DFT results

La4Al3O10 (I4/mmm, tetragonal) by r2SCAN+rVV10 -> net magnetization 0.00 μB/atom
CaTi2SnO6 (Amm2), (010) surface by DFT (PBEsol) -> surface energy per unit area 0.93 J/m²
AgCuZnGeTe4 (I-4), neutral Te vacancy by r2SCAN+rVV10 -> ΔM_tot per vacancy 0.00 Bohr magnetons
Ti4ZnGa3 (110) (Fmmm, orthorhombic) by r2SCAN meta-GGA -> workfunction 4.39 eV
Sr2InReO6 (P21/c) by r2SCAN meta-GGA -> heat of formation -2.39 eV/atom
Fe3Co4 (I4/mmm), (110) surface by r2SCAN meta-GGA -> adsorption energy E_ads of O at the r2SCAN level -0.824 eV
La7MnTa8O8N16 (010) (P1, triclinic) by r2SCAN meta-GGA -> surface energy per unit area 1.73 J/m²
olivine-type Mn2SiS4 by r2SCAN meta-GGA -> net magnetization 0.00 μB/atom
ErAgPb (F-43m, cubic) by r2SCAN meta-GGA -> heat of formation -0.47 eV/atom
HfRhGe (P-62m, hexagonal) by r2SCAN meta-GGA -> crystallographic density D_x 12.05 g/cc, decomposition energy (negative if stable) 9 meV/atom, energy of cohesion 6.18 eV/atom, electronic DOS g(E_F) 0.57 per eV per atom
CaYIO6 (P-31c, trigonal) by r2SCAN meta-GGA -> K_0 92 GPa
HgAl2Se2 (R-3m, rhombohedral) by r2SCAN meta-GGA -> conduction-band density of states effective mass 0.77 m0, valence-band DOS effective mass 2.96 m0, averaged hole mass from the r2SCAN meta-GGA 0.57 m0, minimum interband spacing to the next-higher band over near-edge electron states 1.15 eV, minimum directional electron effective mass 0.30 m0, effective electron mass m_n* in the direction of largest mass 0.46 m0
strontium selenate (I41/a, tetragonal) by r2SCAN meta-GGA -> K_0 77 GPa
ZnInAlSe4 (I-4, tetragonal) by r2SCAN meta-GGA -> rigidity modulus 22 GPa, tensile modulus 56 GPa
Al15Ge16VO48 (P312, trigonal) by r2SCAN meta-GGA -> volume 11.7 Å³ per atom
HfMn3Pd12 (P4/mmm, tetragonal) by r2SCAN meta-GGA -> crystallographic density D_x 11.13 g/cc, decomposition energy (negative if stable) 4 meV/atom, energy of cohesion 4.58 eV/atom, electronic DOS g(E_F) 0.62 per eV per atom
LaZn11 (110) (I41/amd, tetragonal) by r2SCAN meta-GGA -> workfunction 3.82 eV
Sr2ZnAsN (P21/m), C on N's site by the study of a defect (r2SCAN+rVV10, against HSE06's band edges) -> defect formation energy at mid-gap under the most favorable growth conditions 3.19 eV
In31IrTe16Se32 (Cm) by HSE06 hybrid DFT -> calculated band gap E_g 1.64 eV
moncheite (platinum ditelluride), (0001) slab, slab: large by r2SCAN meta-GGA -> adsorption energy E_ads of O at the r2SCAN level 2.27 eV, E_ads of OH (r2SCAN) 1.07 eV, r2SCAN adsorption energy of O relative to that of OH 1.20 eV
lapieite (CuNiSbS3) by r2SCAN meta-GGA -> shallow-donor binding energy in the hydrogenic effective-mass approximation 12.0 meV, a_B* of a hydrogen-like donor 22.7 Å, total (electronic + ionic) dielectric constant ε_0 for screening of a point charge 26.4
diamond-cubic germanium (Fd-3m, cubic) by r2SCAN+rVV10 -> volume 22.6 Å³ per atom; vs experiment: volume 22.64 Å³/atom (298 K, diffraction)
orthorhombic cesium calcium iodide (Pnma, orthorhombic) by r2SCAN+rVV10 -> heat of formation -1.84 eV/atom
MgV3O9 (C2/c, monoclinic) by r2SCAN+U -> calculated minimum vertical gap between the valence and conduction bands 0.19 eV
Na2ZnI4 (Pnma, orthorhombic) by r2SCAN+rVV10 -> crystallographic density D_x 4.06 g/cc, decomposition energy (negative if stable) 8 meV/atom, energy of cohesion 2.52 eV/atom
Y7Rh3 (P63mc, hexagonal) by r2SCAN meta-GGA -> net magnetization 0.03 μB/atom
HfZr4O (40-1) (C2/c, monoclinic) by r2SCAN meta-GGA -> workfunction 3.32 eV
Tl2GeO3 (Cmc21), (100) surface by the study of adsorption in HSE06+D4 (starting from r2SCAN's structures) -> energy of adsorption of OH from the D4-corrected HSE06 hybrid functional 1.85 eV
Bi2GeS4 (R3m) by r2SCAN+D4 -> volume 24.9 Å³ per atom
cubic hafnium pyrovanadate (Pa-3, cubic) by r2SCAN meta-GGA -> calculated minimum vertical gap between the valence and conduction bands 3.08 eV
beta-Mn-type Mo3Al2C (110) by DFT-LDA -> workfunction 4.53 eV
TaNbSe (P4/nmm, tetragonal) by r2SCAN+D4 -> crystallographic density D_x 10.27 g/cc, decomposition energy (negative if stable) -9 meV/atom, electronic DOS g(E_F) 0.59 per eV per atom